Formula & Symmetry & Case & observed & Method & Result \\
\hline
As in Ge(001) at −1% strain under Sb at Δμ = −0.2 eV & - & - & - & LDA & γ 0.588 J m-2; chemical potential at which the surface clears -0.670 eV; average surface stress f 0.187 N/m; margin to a phase boundary 0.47 eV; energy change on segregation -0.829 eV \\
NdFeSi & P4/nmm, no. 129 & - & - & DFT (r2SCAN) & D$_{calc}$ 6.43 g/cm3; decomposition energy ΔE$_d$ (compound minus competing phases) 65 meV/atom; density of states at the Fermi level 0.67 per eV per atom \\
Li4TiS4 & I222 & (001) surface & - & HSE06, with the vacuum from r2SCAN+rVV10 & IP_HSE06 5.89 eV; HSE06 electron affinity of the most stable surface 2.37 eV \\
CaLaPdGa & Amm2, no. 38 & - & - & DFT (r2SCAN) & cell volume per atom 25.9 Å³/atom \\
NiPS & P2$_1$3, no. 198 & - & - & DFT (PBE) & total magnetic moment per atom 0.00 μ_B/atom \\
PbAs$_2$O$_6$ & P$\bar{3}$1m, no. 162 & - & - & DFT (r2SCAN) & cell volume per atom 12.7 Å³/atom \\
SnP$_2$S$_6$ & R3, no. 146 & - & - & vdW-DF3-opt2 & cell volume per atom 22.3 Å³/atom \\
Li5AlO4 & Pmmn & - & - & PET-MAD corrected by r2SCAN, by classical dynamics & Arrhenius activation energy of lithium diffusivity with 2% of lithium sites unoccupied from MD simulations using a DFT-corrected machine-learning potential 0.42 eV; log10 of the Li tracer diffusion coefficient (or its upper bound) at 600 K with 2% Li vacancies, from MD with a DFT-corrected potential -7.16 cm²/s; log Li-ion conductivity (or upper bound) at 600 K with 2% Li vacancies -1.75 log₁₀ of S/cm \\
C in Al15Ga33N48 at +2% strain & - & - & - & HSE (32% exact exchange) & excess energy over the unstrained binary constituents 12 meV per cation \\
manganosite (manganese monoxide) & - & - & density = 5.37 g/cm³ (manganosite, cubic) & r2SCANh & calculated minimum direct band gap 3.37 eV; D$_{calc}$ 5.47 g/cm3 \\
Dy$_2$MoSiO$_8$ & I$\bar{4}$m2, no. 119 & - & - & DFT (r2SCAN) & formation energy per atom -3.16 eV atom⁻¹ \\
TbThAl4 & P6/mmm & - & - & DFT (r2SCAN) & formation energy per atom -0.51 eV atom⁻¹ \\
ZrNiAl & P$\bar{6}$2m, no. 189 & - & - & DFT (r2SCAN) & cell volume per atom 15.8 Å³/atom \\
K$_2$Na$_2$Mg$_3$H$_{10}$ & I4/mmm, no. 139 & - & - & DFT (r2SCAN) & D$_{calc}$ 1.58 g/cm3; energy of cohesion 2.20 eV atom⁻¹ \\
Cu$_2$GaAlO$_4$ & C2/m, no. 12 & - & - & hybrid DFT (HSE06) & cell volume per atom 10.5 Å³/atom \\
CsTl2InCl4 & I4mm & - & - & r2SCAN+rVV10 & total magnetic moment per atom 0.00 μ_B/atom \\
Si: the Si(001) surface with 1 C, 1 Si, 1 Sn and 2 H added, structure 3de4c7 & - & - & - & DFT (r2SCAN) & relative energy (starting structure = 0) -2.73 eV \\
ZnAl$_2$Rh$_2$O$_7$ & R3m, no. 160 & - & - & DFT (r2SCAN) & D$_{calc}$ 5.99 g/cm3; energy of cohesion 5.32 eV atom⁻¹ \\
polycrystalline Al containing 0.24% Ca (grain size 60 nm, Σ5(310) boundaries) & - & - & - & PBE segregation energy in McLean's isotherm & solute content of the grain interiors 0.027 at% \\
Ba$_4$Sr$_{15}$O$_{19}$ & P$\bar{1}$, no. 2 & - & - & DFT (r2SCAN) & formation energy per atom -2.91 eV atom⁻¹ \\
Sr$_5$Al$_9$ & R$\bar{3}$m, no. 166 & interstitial H atom (H$_{\mathrm{i}}$) & - & DFT (r2SCAN) & H binding energy (one added atom) 0.09 eV; volume change on inserting one H atom 0.2 Å³; ΔM$_{tot}$ of the cell on adding one H atom 0.00 Bohr magnetons \\
La$_3$Al & Pm$\bar{3}$m, no. 221 & (211) face & - & DFT (PBE) & WF 2.87 eV \\
BaHF & P-62m & - & - & vdW-DF-cx & D$_{calc}$ 4.84 g/cm3; decomposition energy ΔE$_d$ (compound minus competing phases) 7 meV/atom \\
CaGa$_2$O$_4$ (calcium gallate) & P2$_1$/m, no. 11 & - & CaGa2O4 (P21/c): volume = 13.29 Å³/atom (diffraction) & DFT (r2SCAN) & cell volume per atom 11.8 Å³/atom \\
MgMo$_6$S$_8$ & R$\bar{3}$, no. 148 & - & - & DFT (r2SCAN) & D$_{calc}$ 5.20 g/cm3; decomposition energy ΔE$_d$ (compound minus competing phases) 31 meV/atom; energy of cohesion 4.83 eV atom⁻¹; density of states at the Fermi level 0.61 per eV per atom \\
TaIrTe$_2$ & P3m1, no. 156 & - & - & r2SCAN+rVV10 & minimum site-exchange energy of two unlike atoms 4.72 eV \\
crystal of InP grown at anion share 1 and a temperature of 750 °C, with magnesium doping of 10^16.3 per cm³ & - & - & - & HSE (33% exact exchange) defect energies in mass action & log₁₀(p/cm⁻³) 16.29; log10(compensating charge concentration [cm^-3]) 13.72; dopant supersaturation -0.0352 eV \\
Tl2PtSe4 & I4/m & - & - & hybrid DFT (HSE06) & calculated minimum direct band gap 0.62 eV \\
Gd$_3$O$_4$Br & P4/mmm, no. 123 & - & - & DFT (r2SCAN) & formation energy per atom -3.42 eV atom⁻¹ \\
BaY$_2$O$_4$ (barium yttrium oxide) & Pnma, no. 62 & - & - & DFT (r2SCAN) & total magnetic moment per atom 0.00 μ_B/atom \\
LaCo$_2$GeSi & I4mm, no. 107 & (001) face & - & RPBE & N adsorption energy (RPBE) -1.12 eV \\
cubic tricesium hexafluoroaluminate & Fm$\bar{3}$m, no. 225 & - & - & DFT (r2SCAN) & calculated VBM–CBM gap 7.39 eV \\